Task: estimate the r²SCAN+D3(BJ) result for C2 Mo1 Ta1 [P4/mmm, #123] (-2% [110] uniaxial strain).
Answer: volume 11 Å³/atom

Task: estimate the AM05 result for ideal beta-cristobalite germania (under biaxial strain of -2% in the (110) plane).
Answer: volume 21 Å³/atom
As measured, unstrained GeO2 (P42/mnm) has a volume of 9.26 Å³/atom (diffraction).

Q: What does AM05 give for Al1 B1 N2 [P3m1, #156] (at p = 8 GPa)?
A: The volume is 8 Å³/atom.

Q: What does rSCAN give for ordered ZnSe$_{0.25}$S$_{0.75}$ [P-43m, #215] (at p = 15 GPa)?
A: The volume is 18 Å³/atom.

Task: estimate the GFN1-xTB (tight binding) result for TiO$_{2}$ (titanium dioxide) [P4$_{2}$/nmc, #137] (at p = 8 GPa) (remark: doubtful: it relaxed to a cell whose proportions differ from the given one's by over 8%).
Answer: volume 9 Å³/atom
When TiO2 (P42/mnm) at ambient pressure is measured, the volume is 10.41 Å³/atom (diffraction).

Q: What does PET-MAD-S 1.6 (machine-learned potential) give for Al2 Cd1 Hf1 O6 [P-3m1, #164] (under biaxial strain of +1.5% in the (0001) plane)?
A: The volume is 11 Å³/atom.

Q: What does SevenNet-0 (machine-learned potential) give for Ba$_{2}$FeNbO$_{6}$ (barium iron niobate) [Amm2, #38] (under biaxial strain of -0.8% in the (001) plane)?
A: The volume is 14 Å³/atom.

Q: What does DFT-LDA give for ordered SbCl$_{1.5}$Br$_{1.5}$ [Pm, #6]?
A: The volume is 30 Å³/atom.

Q: What does DFT (PBE) give for Si3Ge2C3 [Cmm2] (-1.5% biaxial strain in the (001) plane)?
A: The volume is 13 Å³/atom.

Task: estimate the DFT (PBE) result for Al1 C1 Ta1 Ti1 [R3m, #160] (-3% [11-20] uniaxial strain).
Answer: volume 14 Å³/atom

Task: estimate the MACE-MPA-0 (machine-learned potential) result for Li$_{4}$ZrO$_{4}$ (lithium orthozirconate) [Cmcm, #63].
Answer: volume 11 Å³/atom

Q: What does optB86b-vdW give for zinc-blende CdTe [F-43m]?
A: The volume is 35 Å³/atom.
Experimentally, it has a volume of 34.01 Å³/atom (diffraction).

Q: What does PET-MAD-S 1.6 (machine-learned potential) give for As2 Cu1 In3 Se2 [P-4m2, #115] (+1.5% [110] uniaxial strain)?
A: The volume is 27 Å³/atom.

Q: What does DFT (PBE) give for ordered Si$_{0.5}$Ge$_{0.5}$ [R-3m, #166]?
A: The volume is 22 Å³/atom.

Task: estimate the PET-OMat-S (machine-learned potential) result for ordered TlSe$_{0.125}$S$_{0.5}$Te$_{0.375}$ [Cmm2, #35].
Answer: volume 31 Å³/atom

Task: estimate the PET-OMat-S (machine-learned potential) result for MnFCl [F-43m] (remark: not the ground state).
Answer: volume 17 Å³/atom

Task: estimate the optB88-vdW result for C1 O1 Pb1 Sn1 [P3m1, #156].
Answer: volume 20 Å³/atom

Q: What does r2SCAN meta-GGA give for As1 Ga6 P5 [P3m1, #156]?
A: The volume is 21 Å³/atom.

Task: estimate the DFT (PBEsol) result for C54 titanium disilicide [Fddd, #70].
Answer: volume 14 Å³/atom
When it is measured, the volume is 14.14 Å³/atom (diffraction).

Task: estimate the optB88-vdW result for LiAlTe$_{2}$ (lithium aluminum telluride) [R-3m, #166].
Answer: volume 25 Å³/atom

Q: What does PBE+D3 give for Ag1 Cu1 Se3 Sn1 [Cm, #8] (+1.5% [100] uniaxial strain)?
A: The volume is 26 Å³/atom.

Task: estimate the PBE+D3(BJ) result for Se4 Ta1 W1 [P-6m2, #187].
Answer: volume 20 Å³/atom

Task: estimate the SevenNet-0 (machine-learned potential) result for Ni3 Sn4 [C2/m, #12] (under biaxial strain of +1% in the (001) plane).
Answer: volume 18 Å³/atom
Measurements on unstrained Ni3 Sn4 (C2/m) find a volume of 17.86 Å³/atom (diffraction).

Task: estimate the DFT (PBEsol) result for O6 Re1 W1 [Pmma, #51] (+3% [100] uniaxial strain).
Answer: volume 14 Å³/atom